Computed values

formula  space group  system  theory  remark  volume per atom [A^3/atom]  experiment
At3 P1  #148  ε_biax = -0.75% in the (0001) plane  r²SCAN+D3(BJ)  -  41  -
Ag3 S1 Se3 Ta1  #160  -  r2SCAN  -  30  -
Al1 Bi2 I1 S4  #12  ε_biax = -1% in the (001) plane  PBEsol  -  25  -
Si10 Ta1 Ti2 V2  #139  -  r2SCAN  -  14  -
B2 TiRu  #221  uniaxially strained by -0.5% along [111]  PBEsol  -  14  unstrained TiRu (Pm-3m): volume = 14.47 Å³/atom (diffraction)
Br2 Mg1  #225  -  rVV10  -  27  -
B27-TiB  -  ε_biax = -1.2% in the (010) plane  PBEsol  -  10  unstrained TiB (Pnma): volume = 10.67 Å³/atom (diffraction)
Al3 Ga5 P1 Sb7  #25  -  PBEsol  -  28  -
Ag3 Cr1  #221  -  r²SCAN+rVV10  -  17  -
C6H6N2OS2  #4  at a pressure of 1 GPa  r²SCAN+D3(BJ)-ATM  -  11  C6H6N2OS2 (P21) at ambient pressure: volume = 11.79 Å³/atom (203 K, diffraction)
SOI2  P21/c  at 1 GPa  PET-OMat-S+D3(BJ) (machine-learned potential)  -  27  -
Ge2 Si4 V2 W1  #12  -  PBEsol  -  13  -
KAgGe2H6  Pm  -  PET-OMat-S (machine-learned potential)  -  19  -
Mo3 S2 Se6 V1  #6  -  r²SCAN+D3(BJ)  -  20  -
C4 Nb3 Sc1 Y1  #8  ε_biax = +1.2% in the (001) plane  PET-OMAD-S (machine-learned potential)  -  14  -
Ag1 Co2 Cu1  #8  -  r2SCAN  -  13  -
Pd1 Pt2 Sb2  #166  uniaxially strained by +2% along [11-20]  SG4  -  19  -
Ca2 Ni1 O6 Pd1  #148  R-3 ordering, 0% unlike pairs  PET-MAD-S 1.6 (machine-learned potential)  -  12  -
As2 Ca1 Cu2 Sr1  #164  uniaxially strained by +0.75% along [0001]  r2SCAN  -  21  -
S1 Se1 Ti1  #5  I212121 atomic arrangement  GFN1-xTB (tight binding)  doubtful: it relaxed to a cell whose proportions differ from the given one's by over 8%  23  -
Ag1 Ca2 Cu1 La2 Pd2  #8  at a pressure of 1 GPa  HSE06  -  25  -
alpha-tetrathiafulvalene (C6H4S4)  #14  -  PET-MAD-S 1.6+D3(BJ) (machine-learned potential)  -  13  volume = 13.85 Å³/atom (98 K, diffraction)
Ge1 Ti8  #139  uniaxially strained by +1% along [110]  MACE-MPA-0 (machine-learned potential)  doubtful: it relaxed to a cell whose proportions differ from the given one's by over 8%  17  -
H8 Si1 Sr2  #12  -  r2SCAN  -  13  -
bismuthinite (Bi2S3)  Pnma  -  r²SCAN+D3(BJ)  -  25  volume = 25.11 Å³/atom (diffraction)
P1 Se1 Si1 Te1 Y4  #74  C2/m ordering, 50% unlike pairs  SevenNet-0 (machine-learned potential)  -  26  -
C1 N2 O2 Y2  #164  -  WC  -  14  -
Cl1 Cs2 F5 In1 Na1  #107  -  PET-OMat-S+D3(BJ) (machine-learned potential)  -  20  -
C1 Ga3 Nb5  #193  -  PBEsol  -  15  -
titanite-type CaGe2O5  #15  -  MACE-MPA-0 (machine-learned potential)  -  12  CaGe2O5 (P1): volume = 11.28 Å³/atom (diffraction)
C6H6Se4  #4  at a pressure of 1 GPa  r²SCAN+D3(BJ)  -  13  -
PtCu2Al  P4/mmm  -  SCAN+rVV10  -  13  -